Formula  Symmetry  System  Functional  Remark  Top optical phonon [cm⁻¹]  experiment
CrVO4-type indium orthovanadate  -  [010], [001] shear strain component = +1.5%  r²SCAN  without LO-TO splitting  943  unstrained InVO4 (Cmcm): highest zone-centre phonon 918 cm⁻¹ (Raman)
half-Heusler TiIrSb  -  -  PET-OMAD-S (machine-learned potential)  without LO-TO splitting  220  -
BaAu2SnTe2Se2  C2  -  PBEsol  doubtful: it relaxed to a cell whose proportions differ from the given one's by over 8%; without LO-TO splitting  210  -
SnGe3S2Se2  R3m  (0001) biaxial strain, ε = -1%  PBEsol  without LO-TO splitting  253  -
Na2GeN2  I4/mmm  -  GAM  without LO-TO splitting  921  -
Cd3MgS2Se2  P3m1  -  r²SCAN  without LO-TO splitting  309  -
ordered Sc0.6Al0.4N  C2/m  -  PET-MAD-S 1.6 (machine-learned potential)  without LO-TO splitting  709  -
Li3Tl  Fm-3m  at 3 GPa  PBEsol  without LO-TO splitting  387  -
Tl3SO4F  P-43m  with the lattice vectors of Cs3SO4F  r²SCAN  without LO-TO splitting  986  -
CdHgZn2Te4  P3m1  -  Stillinger-Weber (force field)  without LO-TO splitting  268  -
Au2Al2SSe3  C2  -  LDA  without LO-TO splitting  411  -
ordered In0.2Ga0.8Sb  R3m  (0001) biaxial strain, ε = +2.4%  r²SCAN  without LO-TO splitting  218  -